Computed values

According to PET-OMat-S (machine-learned potential), Ti2MoNi in P4/mmm has a shear modulus (Hill average) of 39.88 GPa, a Young's modulus (Hill average) of 110.3 GPa, an elastic constant C11 of 235.8 GPa, an elastic constant C12 of 155.2 GPa, an elastic constant C13 of 92.16 GPa and an elastic constant C33 of 265.2 GPa.
According to PET-OMAD-S (machine-learned potential), tetragonal potassium gallium telluride KGaTe2 in #140 has a formation energy of -0.7 eV/atom.
According to DFT (r2SCAN), Zr3WSSe7 in Pm (remark: doubtful: it includes the strain energy of another functional's geometry) has a formation energy of -1.2 eV/atom.
At the hybrid DFT (HSE06) level, YAlO3 in P21/m shows a computed band gap of 6.0 eV.
At the MACE-MPA-0 (machine-learned potential) level, orthorhombic indium gallium aluminum nitride InGaAl2N4 in #38 (-0.5% biaxial strain in the (001) plane) shows an energy relative to the unstrained cell of 0.425 meV/atom and a mean in-plane stress, positive in tension of -1.121 GPa.
At the PET-OMAD-S (machine-learned potential) level, orthorhombic PtAu2 intermetallic in #63 shows a volume of 16 Å³/atom.
At the DFT (r2SCAN) level, Al in I4/mmm shows a volume of 16 Å³/atom. In experiments on Al (Fm-3m), the volume is 16.60 Å³/atom (diffraction).
According to DFT-PBEsol, cubic Ta2MoAu intermetallic in #225 has a lowest optical phonon at the zone centre (negative if imaginary) of 119.9 cm⁻¹.
According to DFT-PBEsol, Al3As2Sb in I-4m2 (+2.25% biaxial strain in the (110) plane) has a lowest optical phonon at the zone centre (negative if imaginary) of 68.42 cm⁻¹, a mean lattice thermal conductivity at 300 K of 33.41 W/(m K), a lattice thermal conductivity across the c axis at 300 K of 37.92 W/(m K) and a mean lattice thermal conductivity at 300 K with a single isotope of each element of 33.86 W/(m K).
At the HSEsol level, orthorhombic vanadium molybdenum nitride VMoN in #74 shows a computed band gap of 0.0 eV.
At the DFT-PBEsol level, tetragonal LaIr2SiAs in #107 shows a formation energy of -0.9 eV/atom.
According to DFT-PBEsol, cubic MgLaScCd intermetallic in #216 (+2% uniaxial strain along [100]) has a computed band gap of 0.0 eV.
According to r²SCAN+rVV10, Zn2HgSe2Te in Cm has a computed band gap of 0.0 eV.
At the WC level, cubic perovskite BaNbO3 in Pm-3m (at 15 GPa) shows a volume of 13 Å³/atom. Experimentally, BaNbO3 (Pm-3m) at ambient pressure has a volume of 13.18 Å³/atom (diffraction).
At the DFT (r2SCAN) level, AlB2-type VB2 in #191 shows a density of 5.181 g/cm³, a mean distance to the nearest neighbour of 1.912 Å, a lattice constant a of 2.985 Å, a lattice constant c of 3.014 Å and a mean distance from V to its 12 nearest neighbours of 2.289 Å. In experiments on VB2 (P6/mmm), the density is 5.1 g/cm³ (AlB2 type, X-ray density) and a = 2.998, c = 3.056 Å (C32, V-rich).
At the MN15-L level, cubic ZrIrBi intermetallic in #216 shows a computed smallest direct gap of 0.723 eV.
At the WC level, hexagonal indium oxide In2O in #186 (on the lattice of Sc2O) shows a density of states within about 0.2 eV of the Fermi level of 0.302 states/eV per atom.
At the rMS-RPBEl level, rhombohedral Mg3TaRh4 intermetallic in #166 shows a formation energy of -0.6 eV/atom.
According to SCAN, A15 Cr3Si has a volume of 11 Å³/atom. Experimentally, it has a volume of 11.81 Å³/atom (diffraction).
At the rMS-RPBEl level, rhombohedral sodium cadmium nitride Na4CdN2 in #166 shows a mean electron effective mass of 0.22 m_e.
At the DFT (r2SCAN) level, tetragonal Ga2AsBi in #122 shows a volume of 27 Å³/atom.
At the PET-OMat-S (machine-learned potential) level, tetragonal Ti8In intermetallic in #139 shows a volume of 18 Å³/atom.
According to PET-OMat-S (machine-learned potential), tetragonal Mg3Sc2Ru intermetallic in #123 has an elastic constant C44 of 44.92 GPa, a Poisson's ratio (Hill average) of 0.247, a longitudinal speed of sound in a polycrystal of 5.392 km/s, a transverse speed of sound in a polycrystal of 3.127 km/s and an elastic Debye temperature of 373.3 K.
According to DFT-PBEsol, NaCP in Cc has a static dielectric constant of 10.
According to PET-OMat-S (machine-learned potential), monoclinic Sc4TiVPt6 intermetallic in #12 has a shear modulus (Hill average) of 34.42 GPa, a Young's modulus (Hill average) of 95.55 GPa, a Poisson's ratio (Hill average) of 0.388, a longitudinal speed of sound in a polycrystal of 4.009 km/s, a transverse speed of sound in a polycrystal of 1.714 km/s and an elastic Debye temperature of 223.8 K.
According to hybrid DFT (HSE06), trigonal TiV2CN2 in #164 has a density of states within about 0.2 eV of the Fermi level of 0.392 states/eV per atom, a shear modulus (Hill average) of 208.2 GPa, a Young's modulus (Hill average) of 512.9 GPa, an elastic constant C11 of 582.9 GPa, an elastic constant C12 of 160.4 GPa and an elastic constant C13 of 202.8 GPa.
At the r²SCAN+D3(BJ) level, NaLi2AcP2 in P-3m1 (remark: without LO-TO splitting) shows a highest zone-center phonon frequency of 380 cm-1.
At the hybrid DFT (HSE06) level, orthorhombic barium tungsten oxide Ba2WO5 in #62 (+1.2% uniaxial strain along [100]) shows a computed smallest direct gap of 4.336 eV. Experimentally, unstrained Ba2WO5 (Pnma) has a band gap of 3.9 eV (powder, UV-vis diffuse reflectance).
At the DFT-PBEsol level, trigonal Rh3PtGa2 intermetallic in #164 (remark: without LO-TO splitting) shows a highest zone-center phonon frequency of 231 cm-1.
According to hybrid DFT (HSE06), orthorhombic Ga4PAsSb2 in #25 (-0.75% uniaxial strain along [010]) (remark: without LO-TO splitting) has a highest zone-center phonon frequency of 335 cm-1.
According to r²SCAN+D4, orthorhombic rubidium potassium silver antimonide RbKAgSb in #40 (remark: doubtful: it includes the strain energy of another functional's geometry) has a formation energy of -0.5 eV/atom.
At the hybrid DFT (HSE06) level, VCuGa2 in P4/mmm shows a volume of 13 Å³/atom.